1. NiPtTe10 [C2/m], -1% biaxial strain in the (001) plane: SevenNet-l3i5 (machine-learned potential) volume 29.4 Å³ per atom
2. K3Zn2F7 [I4/mmm]: PET-MAD-S 1.6 (machine-learned potential) volume 14.4 Å³ per atom [observed: volume 14.54 Å³/atom (diffraction)]
3. MgZr3Ir2NiIn2 [Amm2]: r2SCAN+rVV10 density of states within about 0.2 eV of the Fermi level 0.568 states/eV per atom
4. TaAlW₂Mo₂ [I4/mmm, no. 139]: PET-OMat-S (machine-learned potential) energy of formation 0.00 eV per atom
5. Ca₆SnSiO₂ [P4/mmm, no. 123], ε_biax = -1.2% in the (110) plane: HSE calculated band gap 0.31 eV
6. TiReSe2Te2 [C2/m]: MACE-MPA-0 (machine-learned potential) (remark: doubtful: it includes the strain energy of another functional's geometry) energy of formation -0.43 eV per atom
7. AuAg₅ [C2/m, no. 12], pressure: 16 GPa: r²SCAN density of states within about 0.2 eV of the Fermi level 0.226 states/eV per atom
8. Li₂CuCl₃ [I4/mmm, no. 139]: r²SCAN mean electron mass 0.41 electron masses
9. Au3NbTe4 [P-42m]: B3PW91 (remark: doubtful: it includes the strain energy of another functional's geometry) energy relative to the P-43m order 201.6 meV/atom
10. Fe₅Co₆Ga [Cmmm, no. 65], [001]–[010] shear strain: +2.25%: GGA-PBEsol mean distance to the nearest neighbour 2.397 Å, shortest distance from Fe to its first shell of neighbours 2.375 Å, longest distance from Fe to its first shell of neighbours 2.473 Å
11. MgSiSe3 [C2/c]: B3PW91 calculated band gap 2.65 eV
12. BaAl₂TiO₆ [R-3, no. 148], constrained to the BaAl₂HfO₆ lattice: r²SCAN median energy of the optical transitions 8.343 eV
13. chalcopyrite zinc tin antimonide, uniaxial [100] strain of +1.5%: GGA-PBEsol calculated band gap 0.00 eV [observed: unstrained ZnSnSb2 (I-42d): band gap 0.4 eV]
14. K3SeO4F [I4/mcm]: HSE06@PBE calculated smallest direct gap 6.278 eV
15. Sc₃Rh₂Pt [P4/mmm, no. 123]: HISS calculated band gap 0.00 eV
16. Cd₃Al₂P₄ [C2/c, no. 15]: GGA-PBEsol mean electron mass 0.33 electron masses
17. Ti₆NbAl₅ [Cmmm, no. 65]: GGA-PBEsol volume 16.0 Å³ per atom
18. W₅V₂ [I4/mmm, no. 139]: WC calculated band gap 0.00 eV
19. Sn3CuAu2 [R-3c]: r²SCAN bulk modulus 87 GPa
20. β-gallium selenide [P6₃/mmc, no. 194], uniaxial [0001] strain of -1%: LDA onset of strong absorption (10 per μm) 2.633 eV, reflectance at 589 nm 29.38 %, refractive index at 589 nm 3.361, extinction coefficient at 589 nm 0.136, refractive index at 193 nm 2.175, extinction coefficient at 193 nm 2.279 [observed: unstrained GaSe (phase not stated): refractive index 2.94 (at 589 nm)]
21. SbP₃Se₆ [P2₁/m, no. 11]: r2SCAN+D3(BJ) volume 24.4 Å³ per atom
22. Mg2CdCl6 [C2/m]: HSE06+D3 calculated smallest direct gap 5.757 eV
23. titanium monoselenide [P-6m2, no. 187], constrained to the ZrSe lattice: HSE calculated band gap 0.00 eV
24. Sr₂Ni₂SnSi₃ [Cm, no. 8], uniaxial [100] strain of +0.75%: MACE-MPA-0 (machine-learned potential) volume 20.2 Å³ per atom